First-principles data

Magnéli phase tetravanadium heptoxide | PBE | spin moment of vanadium: 1.26 μ_B
GaV₄S₈ [F-43m] | HSE06+D3 | spin moment of vanadium: 1.60 μ_B [measured: GaV4S8 (rhombohedral lacunar spinel, R3m): ordered moment 0.22 μB (for V, 1.5 K, powder neutron diffraction)]
VMoO5 [P4/n], on the r2SCAN+U+rVV10 structure | r²SCAN with its own U and V | spin moment of vanadium: 0.75 μ_B [measured: ordered moment 0.41 μB (for V, 2 K, neutron powder diffraction)]